DFT results

Formula; Symmetry; Case; Functional; Remark; Result; measured
BaSiO3; R-3m; -; r2SCAN; -; atomic volume 12 Å^3/atom; -
AlKRbF5; Pmmm; +4.5% shear strain between [010] and [100]; r2SCAN; -; "frequency of the lowest Γ-point optical mode (negative values denote imaginary frequencies) 73.93 cm^-1; average ε∞ 1.838; polarization-averaged long-wavelength refractive index 1.356"; -
V2HfS6; P-31m; -; HSE06+D3(BJ); "doubtful: the run may have ended in a false, metastable or unconverged electronic or spin state; without LO-TO splitting"; highest optical phonon frequency at Γ 436 cm^-1; -
Sn5Ge4Si3; P3m1; -; GFN1-xTB (tight binding); -; "Voigt–Reuss–Hill shear modulus 18.25 GPa; Hill-averaged Young's modulus 49.59 GPa; C11 77.05 GPa; C12 47.08 GPa; C13 42.13 GPa; C33 114.0 GPa"; -
HfPdAgCd; F-43m; -; PBEsol; -; "C44 69.90 GPa; νH 0.385"; -
AlPtGe; F-43m; -; AM05; doubtful; density of electronic states g(E) within roughly 0.4 eV on either side of the Fermi level 0.316 states/eV per atom; -
ZrTiCo2Cu2In2; P-4m2; -0.8% biaxial strain in the (110) plane; PET-MAD-S 1.6 (machine-learned potential); -; "strain energy 0.789 meV/atom; mean in-plane normal stress in the tension-positive convention -1.079 GPa"; -
InRh4TiMg2; P4/mmm; -; PBEsol; -; atomic volume 15 Å^3/atom; -
SnThLi2Se4; P2/m; -2% biaxial strain in the (001) plane; r2SCAN; without LO-TO splitting; highest optical phonon frequency at Γ 247 cm^-1; -
LaSF; P-6m2; -; B1WC; -; calculated Eg 2.6 eV; LaSF (P4/nmm): band gap 2.8 eV (optical absorption edge)
Ga2NSb; Pmc2_1; at 2 GPa; HSEsol+SOC; -; calculated Eg 0.0 eV; -
CaO2; Pna2_1; -1% biaxial strain in the (001) plane; r2SCAN; -; calculated Eg 4.2 eV; -
HfNi6Ga; P4/mmm; -; LDA; -; density of electronic states g(E) within roughly 0.2 eV on either side of the Fermi level 0.720 states/eV per atom; -
Au2IrCoSr8; I4/mmm; -; BLYP; -; net spin moment 0.0 μB per atom; -
Nb2PtPd; I4/mmm; on the lattice of Nb2PtNi; r2SCAN; -; "ab-plane electron-phonon resistivity at 300 K 9.295 μΩ-cm; e-ph resistivity at 300 K (I ∥ c) 8.506 μΩ-cm; electron-phonon coupling strength λ 0.361; electron mean free path (EMFP) at 300 K 9.476 nm"; -
Al4In2N5P; P3m1; -; r2SCAN; -; "crystallographic density Dx 4.504 g/cm^3; avg. NN distance rNN 1.952 Å; lattice parameter a 3.357 Å; cell length c 16.57 Å; mean first-shell distance ⟨R⟩ for the In site 2.122 Å"; -
ZnMgO2; C2/m; -3% uniaxial strain along [010], other dimensions held; r2SCAN; -; "avg. NN distance rNN 2.082 Å; minimum distance from Mg to its nearest neighbors 2.067 Å; maximum distance from Mg to its first-shell neighbors 2.110 Å"; -
Ga2AlAsSb2; I-4m2; -; HSE06; without LO-TO splitting; highest optical phonon frequency at Γ 268 cm^-1; -
HgP2; Pna2_1; -0.75% uniaxial strain along [001]; r2SCAN; -; "lattice parameter a 9.888 Å; length of lattice vector b 5.459 Å; cell length c 5.113 Å; crystallographic density Dx 6.318 g/cm^3; avg. NN distance rNN 2.285 Å; minimum distance from P to its nearest neighbors 2.175 Å"; -
PtBaSb2; P2/m; -; PBEsol; without LO-TO splitting; highest optical phonon frequency at Γ 183 cm^-1; -
ZnCuPdLa; R3m; -2.4% biaxial strain in the (11-20) plane; r²SCAN+D3(BJ)-ATM+SOC; -; "density of electronic states g(E) within roughly 0.2 eV on either side of the Fermi level 0.539 states/eV per atom; ⟨vF⟩ 5.198 10⁵ m/s; mean in-plane normal stress in the tension-positive convention -3.303 GPa"; -
PbRh4Sr4Si3; I4mm; -; PET-MAD-S 1.6 (machine-learned potential); "doubtful: it relaxed to a cell whose proportions differ from the given one's by over 8%; without LO-TO splitting"; highest optical phonon frequency at Γ 334 cm^-1; -
Au2NiSi; I4/mmm; -; vdW-DF3-opt2; -; frequency of the lowest Γ-point optical mode (negative values denote imaginary frequencies) -52.14 cm^-1; -
Pb4SnTe5; R-3m; -2% biaxial strain in the (0001) plane; MVS; -; calculated smallest valence-to-conduction band gap at the same k-point 0.937 eV; Pb0.8Sn0.2Te (alloy, Fm-3m): band gap 0.21 eV (300 K, p-type, electrolyte contact, near-surface region, capacitance-voltage extrapolation)